- HfCu2Si2 [I4/mmm]: r2SCAN meta-GGA total magnetic moment per atom 0.00 μ_B/atom
- jeppeite (K2Ti6O13) [C2/m]: r2SCAN meta-GGA D_calc 3.57 g/cc, decomposition energy ΔEd (compound minus competing phases) -21 meV per atom, cohesive energy of the solid 6.38 eV per atom; vs experimental value: density = 3.3 g/cm³ (single crystal, 298 K)
- Cu5S7Si2 [C2]: DFT (PBE) V/N 17.9 Å³ per atom; vs experimental value: Cu5S7Si2 (Cc): volume = 17.54 Å³/atom (diffraction)
- F7MnSi [P2_1]: r2SCAN+U+rVV10 maximum local moment m_max 3.16 μB, saturation magnetization 0.00 T, energy gain of the FM state over the most stable alternative spin configuration -1 meV per magnetic atom
- 3R-ZrCl2 [R3m]: the RPA on formation and cohesion (on PBEsol's orbitals) (remark: from hcp Zr) formation energy from exact exchange plus RPA correlation (EXX+RPA) -1.84 eV per atom; vs experimental value: ZrCl2 (phase not stated): formation enthalpy = -120 kcal/mol, or -1.73 eV/atom (single crystal, 298.15 K)
- Ba2CaSeO6 [Fm-3m]: DFT (PBE) V/N 14.2 Å³ per atom
- CuI2Li [P3m1]: HSE06 hybrid DFT theoretical VBM–CBM gap 3.25 eV
- RbBF4 [Pnma], compare: elements: DFT (PBE) volume per atom (PBE) 16.62 Å³ per atom, GGA-PBE formation energy E_form -3.027 eV per atom; vs experimental value: volume = 15.61 Å³/atom (diffraction), formation enthalpy = -1880 kJ/mol
- K2MnO7V2 [R-3m]: r2SCAN+U (remark: the magnetic order is undecided) maximum local moment m_max 4.21 μB, saturation magnetization 0.28 T, energy gain of the FM state over the most stable alternative spin configuration 0.0 meV per magnetic atom
- MnNi3O5 [C2/m]: r2SCAN+U D_calc 5.85 g/cc, decomposition energy ΔEd (compound minus competing phases) 98 meV per atom
- AsPdSr [P6_3/mmc]: r2SCAN meta-GGA enthalpy of formation -1.08 eV per atom
- Ra2SrSi2O7 [P-421m]: r2SCAN meta-GGA total magnetic moment per atom 0.00 μ_B/atom
- AlCuTe4Zn2 [I-4]: r2SCAN meta-GGA total magnetic moment per atom 0.00 μ_B/atom
- CrI2O10Th [P2_12_12_1]: r2SCAN+rVV10 V/N 14.5 Å³ per atom
- CsBaBr3 [Pnma]: r2SCAN meta-GGA enthalpy of formation -2.31 eV per atom
- CaRbSe4U2 [R-3m]: DFT (PBE) D_calc 6.81 g/cc, decomposition energy ΔEd (compound minus competing phases) 62 meV per atom, cohesive energy of the solid 4.52 eV per atom, density of states at the Fermi level 1.40 per eV per atom
- CrF6Nb [I4/m]: r2SCAN+U total magnetic moment per atom 0.62 μ_B/atom
- F6FeRu [P321]: r2SCAN+rVV10 theoretical min. direct gap 0.76 eV
- I2NiSe6 [P-1]: HSE06 hybrid DFT theoretical min. direct gap 1.45 eV
- CsMo2O13P3 [P2_1]: r2SCAN+U enthalpy of formation -2.35 eV per atom
- Br3GeNa [Cmcm]: r2SCAN+rVV10 V/N 27.0 Å³ per atom
- CaLaNiO4 [P4/mmm]: r2SCAN meta-GGA (remark: the magnetic order is undecided) total magnetic moment per atom 0.14 μ_B/atom
- N3TaU [Cmcm]: r2SCAN meta-GGA enthalpy of formation -1.50 eV per atom
- Rb2SnTeO6 [P-31c], temperature: 300: r2SCAN+rVV10 four-phonon contribution to the total scattering rate of heat-carrying phonons at 300 K (BTE, r2SCAN) 7 %, mean free path above which phonons carry half of the heat at 300 K (Boltzmann transport, r²SCAN) 18.4 nm
- delafossite copper scandium oxide [R-3m]: r2SCANh total magnetic moment per atom 0.00 μ_B/atom
- F4FeMn [Pm]: r2SCAN+U (remark: the magnetic order is undecided) maximum local moment m_max 4.29 μB, saturation magnetization 0.80 T, energy gain of the FM state over the most stable alternative spin configuration -9.9 meV per magnetic atom
- BaPd3Ge2 [P6/mmm]: r2SCAN meta-GGA V/N 19.8 Å³ per atom
- Pt5SiSn [P4/mmm]: r2SCAN meta-GGA theoretical VBM–CBM gap 0.00 eV
- CaF3Li [C222_1]: r2SCAN0 V/N 11.8 Å³ per atom
- KIOF4 [Pm]: r2SCAN meta-GGA D_calc 3.15 g/cc, cohesive energy of the solid 3.08 eV per atom
- Dion–Jacobson perovskite Nb3O10RbSr2: HSE06 hybrid DFT theoretical VBM–CBM gap 2.99 eV
- La2MnGaO6 [C2/m]: r2SCAN+U (remark: the magnetic order is undecided) maximum local moment m_max 3.32 μB, saturation magnetization 0.39 T, energy gain of the FM state over the most stable alternative spin configuration 0.0 meV per magnetic atom